formula, symmetry, system, expt., theory, remark, result
ZrGa, I41/amd, -, volume 19.20 Å³/atom (diffraction), r²SCAN, -, average volume per atom 19.2 Å³/atom
MgPtBi, F-43m, -, -, PBE, -, average volume per atom 23.2 Å³/atom
Gd3CNBr, P3m1, -, -, r²SCAN, the magnetic order is undecided, "largest site-resolved magnetic moment 7.05 μ_B; saturation magnetisation μ_0M_s 2.16 T; magnitude of the spin polarisation of the Fermi-level density of states 26 %; lowest energy among non-FM spin configurations, referenced to FM 1 meV per magnetic atom"
BaHg₂ZnS₄ (010), "I222, no. 23", -, -, r2SCAN+rVV10, -, semi-local DFT ionization potential (IP) 6.64 eV; semilocal EA 5.22 eV
Th₃Rh₂B₂C₃ (112), "I4/mmm, no. 139", -, -, r²SCAN, -, vacuum work function 3.21 eV
Cs₂AgBr₃, "Pnma, no. 62", -, -, r2SCAN+rVV10, -, ρ_calc 4.46 g/cm^3; energy relative to competing phases 3 meV atom⁻¹; energy of cohesion 3.05 eV per atom
Tl2BaXeSe2, R-3m, (0001) surface, -, band alignment in G0W0 (on r2SCAN's bands), -, quasiparticle ionisation energy (IE) from G_0W_0 5.30 eV; E_vac − E_CBM (G_0W_0) 2.13 eV
ScBe₃AlC₃, "P2₁/m, no. 11", -, -, r²SCAN, -, bulk modulus B 185 GPa
CsIrSn₄ (001), "I4/mcm, no. 140", -, -, PBE, -, γ_surf 0.21 J m⁻²
"solute Sn in host Cu (T = 425 °C, +0.7 GPa applied)", -, -, -, our DFT code (LDA), positive pressure is hydrostatic tension, binding energy between a solute atom and a vacancy 0.452 eV; activation energy for vacancy–solute exchange 0.416 eV; Q (impurity diffusion) 1.76 eV; log₁₀ solute diffusivity (cm²/s) -14.70
Ba₂Y₂Cu₁₃, "R3̄m, no. 166", -, -, r²SCAN, -, magnetic moment 0.00 μ_B/atom
"4H-SiC, doped with 10^18.3 cm⁻³ Al, grown at 1500 °C with anion share 0.6 and 10^−1 bar of hydrogen", -, -, -, our DFT code (r2SCAN), "hydrogen from H2 or its compound with the anion, whichever gives it the lower chemical potential", log₁₀(p/cm⁻³) 17.67; supersaturation in energy terms -1.02 eV
TlCu₃Se₂, "C2/m, no. 12", -, -, r²SCAN, -, average volume per atom 19.7 Å³/atom
TaCrSi (101), "Pnma, no. 62", -, -, r²SCAN, -, γ_surf 2.73 J m⁻²
"Ru: the Ru(0001) surface with 1 Cu, 1 O and 1 H added, structure 32ec19", -, -, -, r²SCAN, -, energy difference ΔE with respect to the starting configuration -0.76 eV
HfOs, Pm-3m, -, formation enthalpy -93.4 kJ/mol, r²SCAN, -, heat of formation -0.80 eV per atom
"SiO2: α-quartz with 1 C and 3 N added, and 2 O removed, structure e432fb", -, -, -, our DFT code (PBEsol), -, energy difference ΔE with respect to the starting configuration -0.07 eV
"0.6 µm of Al3InP4, doped to 1e15 cm⁻³", -, -, -, VASP (mBJ), -, breakdown voltage 46.5 V; electron ionization threshold energy 3.56 eV
TlYS2, R-3m, -, -, r2SCAN+rVV10, -, magnetic moment 0.00 μ_B/atom
Sc₂Ir₃Ga, "P6₃/mmc, no. 194", -, -, r²SCAN, -, heat of formation -0.91 eV per atom
Hf₃Mo₂C₄, "R3̄m, no. 166", -, -, r²SCAN, -, average volume per atom 12.4 Å³/atom
Pb3HgF8, Pm-3m, -, -, r²SCAN, -, average volume per atom 16.4 Å³/atom
YMgPb, "I4/mmm, no. 139", -, -, PBE, -, ρ_calc 6.63 g/cm^3; energy relative to competing phases -78 meV atom⁻¹; energy of cohesion 3.32 eV per atom; density of states at the Fermi level 0.35 per eV per atom
10^17.05 cm⁻³ P-doped ZnTe from growth at 720 °C and anion share 1, -, -, -, VASP (PBEsol with hybrid band edges), -, log₁₀(p/cm⁻³) 17.16; EA − EV 0.0447 eV; log₁₀(compensating charge density/cm⁻³) 13.61; supersaturation in energy terms -0.249 eV
"1.5 µm of AlGa3As2P2, doped to 1e15 cm⁻³", -, -, -, VASP (mBJ), an upper limit, decimal logarithm of the current density due to tunnelling at breakdown -20 A/cm²
Re₂Os₂Pt, "Cmcm, no. 63", -, -, r²SCAN, -, average volume per atom 14.4 Å³/atom
BaLaAl, "Cmcm, no. 63", -, -, PBE, -, ρ_calc 4.15 g/cm^3; energy relative to competing phases 89 meV atom⁻¹; energy of cohesion 3.37 eV per atom; density of states at the Fermi level 1.45 per eV per atom
Na₂PdAs₂, "Cmcm, no. 63", -, -, r²SCAN, -, average volume per atom 22.8 Å³/atom
"HfO2: polar orthorhombic HfO2 with 1 O, 1 Si, 1 Y and 1 H added, and 2 Hf removed, in charge state −2, structure deeffa", -, -, -, r²SCAN, -, energy difference ΔE with respect to the starting configuration -0.63 eV
ThCu₂As₂, "P3̄m1, no. 164", -, -, r2SCAN+rVV10, -, magnetic moment 0.00 μ_B/atom
SiAs₂O₇, "P6₃/m, no. 176", -, -, DD-r2SCANH with spin-orbit coupling, -, calculated bandgap energy 7.66 eV
ballistically displaced Ga in GaP subjected to −1% strain, -, -, -, PBEsol, -, relaxation volume of the defect pair -3.64 Å3